{"formula": "ZnNiCu", "sg": "Imma, #74", "xc": "r2SCAN+rVV10", "volume per atom [Å3/atom]": 12}
{"formula": "SrGe₅Te₆", "sg": "C2/m, #12", "xc": "PET-OMat-S (machine-learned potential)", "volume per atom [Å3/atom]": 30}
{"formula": "LaAuCu₄", "sg": "F4̄3m, #216", "xc": "PET-OMat-S (machine-learned potential)", "volume per atom [Å3/atom]": 16}
{"formula": "TiPdAl", "sg": "P6̄2m, #189", "xc": "hybrid DFT (HSE06)", "volume per atom [Å3/atom]": 15}
{"formula": "AlBNP", "sg": "Pmc2₁, #26", "xc": "SCAN+rVV10", "volume per atom [Å3/atom]": 11}
{"formula": "Ta₂Ge", "sg": "I4/mcm, #140", "xc": "r2SCAN+SOC", "volume per atom [Å3/atom]": 17}
{"formula": "SrAuSi₃", "sg": "Fmm2, #42", "xc": "DFT-LDA", "volume per atom [Å3/atom]": 19}
{"formula": "Ga3Al2PAs4", "sg": "R3m", "case": "-2.4% uniaxial strain along [11-20]", "xc": "GFN1-xTB (tight binding)", "volume per atom [Å3/atom]": 22}
{"formula": "TiIrGe", "sg": "F4̄3m, #216", "xc": "PET-OMAD-S (machine-learned potential)", "volume per atom [Å3/atom]": 17}
{"formula": "MgYPt₂", "sg": "Fm3̄m, #225", "xc": "DFT (r2SCAN)", "volume per atom [Å3/atom]": 19}
{"formula": "SnBiSe3", "sg": "R-3", "xc": "rev-vdW-DF2", "volume per atom [Å3/atom]": 30}
{"formula": "AlNbO₄ (aluminum orthoniobate)", "sg": "F4̄3m, #216", "xc": "BLYP", "volume per atom [Å3/atom]": 25}
{"formula": "Hf2TaNbC4", "sg": "Pmm2", "xc": "DFT (PBEsol)", "volume per atom [Å3/atom]": 12}
{"formula": "anti-ThCr2Si2-type Er₂BiO₂", "sg": "I4/mmm, #139", "xc": "DFT (r2SCAN)", "volume per atom [Å3/atom]": 20}
{"formula": "MgLa₂", "sg": "Cmcm, #63", "xc": "hybrid DFT (HSE06)", "volume per atom [Å3/atom]": 34}
{"formula": "AuPd", "sg": "Pmmn, #59", "xc": "DFT (PBEsol)", "volume per atom [Å3/atom]": 16}
{"formula": "CdHgZn₂S₄", "sg": "Cm, #8", "case": "+0.75% uniaxial strain parallel to [010]", "xc": "DFT (r2SCAN)", "volume per atom [Å3/atom]": 23}
{"formula": "TaMoAu₂", "sg": "Cmmm, #65", "xc": "DFT (r2SCAN)", "volume per atom [Å3/atom]": 17}
{"formula": "LiCaScF₆", "sg": "P3, #143", "xc": "DFT (PBEsol)", "volume per atom [Å3/atom]": 10}
{"formula": "zirconium sulfocarbide MAX phase", "xc": "DFT (r2SCAN)", "volume per atom [Å3/atom]": 16, "experiment": "volume = 15.12 Å³/atom (diffraction)"}
{"formula": "InGaAlAs₃", "sg": "P3m1, #156", "xc": "PBEsol+D3(BJ)", "volume per atom [Å3/atom]": 24}
{"formula": "Hf₃NbC₂N₂", "sg": "P4mm, #99", "xc": "WC", "volume per atom [Å3/atom]": 12}
{"formula": "InGa3NP2As", "sg": "Pmm2", "xc": "hybrid DFT (HSE06)", "volume per atom [Å3/atom]": 20}
{"formula": "Sr₂CuO₃ (distrontium copper trioxide)", "sg": "Immm, #71", "case": "under biaxial strain of -1% in the (010) plane", "xc": "DFT (r2SCAN)", "volume per atom [Å3/atom]": 14, "experiment": "unstrained Sr2CuO3 (Immm): volume = 14.54 Å³/atom (diffraction)"}